First-principles data

Task: estimate the HSE06+D3(BJ) result for TaSe5 (Cmcm) (at 4.5 GPa).
Answer: volume 20.2 Å³ per atom

Task: estimate the r2SCAN result for Cd2 Se1 Sn2 Te3 (Cmmm).
Answer: volume 28.8 Å³ per atom

When ZnS (10-layer polytype, P63mc) is measured, the volume is 19.76 Å³/atom (diffraction).
Q: What does LDA give for 6H-zinc sulphide (P6_3mc)?
A: The volume is 19.0 Å³ per atom.

Task: estimate the r2SCAN result for Ge2 Np1 Rh2 (I4/mmm) (uniaxial strain ε = +1.5% along [001]).
Answer: volume 18.0 Å³ per atom